DFT results

Compound, Space group, Case, Functional, Remark, Result, observed
Hf2ZrSe3Te3, Cm, "sheet, 2-layer stack", r²SCAN+rVV10, -, cleavage energy 0.31 J/m², -
(0 1 0)-oriented NiSb2 surface, Pnnm, slab thickness = 6.4 Å, DFT-r2SCAN, -, density of states within about 0.2 eV of the Fermi level 0.844 states/eV per atom, -
(0 1 0)-oriented GaAl2Sb3 surface, Imm2, slab thickness = 6.5 Å, DFT-r2SCAN, -, electron affinity 4.69 eV, -
MgCdTi2O6, R3, "neutral Ti-on-Mg antisite, 40-atom cell", DFT-PBEsol, -, mean outward shift of the defect site's first shell of neighbours -0.072 Å; largest shift of a host atom 0.087 Å, -
LaYO3, P3m1, "neutral La interstitial, 30-atom supercell, referenced to the pure elements", SevenNet-0 (machine-learned potential), -, defect formation energy 4.62 eV, -
C15 Mg2La, -, "substitutional Cd on the Mg site, site fraction 1/16", DFT-r2SCAN, -, density of states within about 0.4 eV of the Fermi level 0.856 states/eV per atom, -
Ni3Sn2Bi2, C2/m, -, DFT-PBEsol, -, bulk modulus 100 GPa, -
Au5CuSn6, P-3m1, "neutral Au vacancy (site 2 of 3), 36-atom supercell", DFT-PBEsol, -, density of states within about 0.4 eV of the Fermi level 0.346 states/eV per atom, -
Nb2AsP, Imm2, "(010) surface, 8.5 Å film", RPBE, doubtful: it includes the strain energy of another functional's geometry, surface energy 2.25 J/m², -
Cd2I3Cl, R-3m, "sheet, 1 layer", PBE+D3(BJ), -, mean electron mass 0.47 electron masses, -
Mg4ZnO5, R-3m, "neutral Mg vacancy (site 1 of 2), 40-atom cell", DFT-r2SCAN, -, net spin moment of the cell 2.005 μB; largest spin moment on one atom 0.283 μB, -
Mg2ZnO3, P-3m1, "neutral Mg-on-Zn antisite, 24-atom cell", DFT-PBE, -, mean outward shift of the defect site's first shell of neighbours -0.024 Å; largest shift of a host atom 0.024 Å, -
MgZnO2, P3m1, -, HSE06@PBE, -, computed widest gap near the Fermi level 3.467 eV; computed gap between filled and empty levels 3.467 eV, "MgZnO2 (alloy, P63mc): band gap = 4.5 eV (film)"
Sn3Ge3SeS2Te3, Cm, -, DFT-PBEsol, -, shortest distance between two atoms 2.735 Å, -
AlP3O9, Cc, -, DFT-PBE, -, mean electron mass 0.54 electron masses, -
HfGe2Si3N8, Cm, -, DFT-PBE, -, mean distance from Ge to its 4 nearest neighbours 1.962 Å; mean distance from Hf to its 4 nearest neighbours 2.102 Å, -
zinc-blende ZnS, -, -, GLLB-SC, -, computed band gap 3.74 eV, "band gap = 3.54 eV (β, 300 K)"
PbSb2O6-type SrSb2O6, P-31m, "neutral O vacancy, 27-atom cell, from the pure elements", MACE-MPA-0 (machine-learned potential), -, defect formation energy 4.29 eV, -
InAlAsP, P3m1, "(11-20) surface, 4.1 Å film", HSE06@PBE, -, computed smallest direct gap 2.864 eV, -
KCl, Immm, "substitutional Se on the Cl site, 1-in-16 doping, with -1% equibiaxial strain parallel to (110)", DFT (LDA), -, net spin moment of the cell 1 μB; largest spin moment on one atom 0.482 μB, -
TiSn3O8, C222, "neutral O vacancy (site 2 of 3), 36-atom supercell, referenced to the pure elements", DFT (LDA), doubtful: it includes the strain energy of another functional's geometry, defect formation energy 4.22 eV, -
CdZnO2, P4/mmm, -, MACE-MPA-0 (machine-learned potential), -, energy of formation -1.20 eV per atom, -
6H-CdI2, P3m1, "sheet, 2 layers", DFT-HSE06, -, ionization potential 6.93 eV, -
B2AlN3, I-4m2, "(100) surface, 6.8 Å film", PBE0@PBE, -, computed band gap 3.57 eV, -